First-principles data

GeO2 (P43212) by DFT (r2SCAN) → maximum zone-centre vibrational frequency of the computational cell 948.0 cm^-1
Si2CGe (Cm), N substituting for C (site 1 of 2), 12.5% N by DFT (PBEsol) → unit-cell parameter a 11.39 angstrom, unit-cell edge length b 3.447 angstrom, c-axis length 6.132 angstrom, average bond length at the dopant site (4 nearest neighbors) 2.061 angstrom, per-atom volume change ΔV/V0 0.405 %
(100) Ba4 Bi1 Sb1 surface (I4mm), thickness t = 10.7 Å by DFT (PBE) → mean nearest-neighbour distance 3.545 angstrom, geometric slab thickness excluding atomic radii 9.800 angstrom, shortest interatomic distance 3.387 angstrom
K1 O6 Sn1 Ti1 Zr1 (Cm) by DFT (r2SCAN) (remark: doubtful: it includes the strain energy of another functional's geometry) → heat of formation -2.53 eV atom⁻¹
diamond cubic Si (Fd-3m), (001) surface, 13.6 Å film, hydrogen-capped by DFT (LDA) → E_vac − E_CBM 4.01 eV
(11-20) ordered Sn0.25Si0.25Ge0.5 surface (P3m1), 8.2 Å thick hydrogen-passivated film by DFT (PBEsol) → valence band maximum below the vacuum level 4.66 eV
B2 Fe1 Ni1 (Pmc21), S_{B} defect (site 1 of 2), 25% S-doped by DFT (r2SCAN) → density of states N(E) averaged over approximately EF ± 0.4 eV 0.485 states/eV per atom, spin polarization around the Fermi energy -32.94 %, cell spin magnetic moment 4.167 Bohr magnetons, highest spin magnetic moment among all atomic sites 2.278 Bohr magnetons
(11-20) K1 S2 Y1 surface (R-3m), thickness t = 6.1 Å by HSE06@PBE → calculated band gap 3.05 eV; vs expt.: K1 S2 Y1 (R-3m): band gap 4.01 eV (doped, band edge in photoluminescence excitation)
CaBe2Ge2-type LaNi2As2, Si_{As} defect (5-fold site), 25% Si-doped by DFT (PBE) → density of states N(E) averaged over approximately EF ± 0.4 eV 0.539 states/eV per atom
Ge2 Ni5 Si1 Ti4 (C2) by DFT (r2SCAN) → volume per atom 13.4 Å³/atom
Ba2 O5 S1 (C2/m) by DFT (PBE) → mean Ba–neighbor distance (3 nearest neighbors) 2.579 angstrom
Ga1 S1, v_{S}^{0} defect in a sheet, 36-atom supercell by HSE06@PBE (remark: doubtful) → E_vac − E_CBM 4.68 eV
Ge1 N4 Si1 Sn1 (Pm), Si_{Sn}^{0} defect (site 1 of 2), 28-atom supercell by DFT (PBEsol) → mean radial displacement of the defect's first coordination shell (positive outward) -0.268 angstrom, largest atomic shift in the host crystal 0.441 angstrom
Pt3 S2 Se4 (C2/m), v_{Se}^{0} defect (site 1 of 2), relative to the pure elements, supercell of 27 atoms by DFT (PBE) (remark: doubtful: it includes the strain energy of another functional's geometry) → defect formation enthalpy ΔHf 1.54 eV
Al4PAs3 (Cm) by PBE0@PBE → calculated direct gap Eg,dir 3.142 eV
GeSnSTe (R3m), (11-20) surface, 8.3 Å film by HSE06@PBE → valence band maximum below the vacuum level 5.15 eV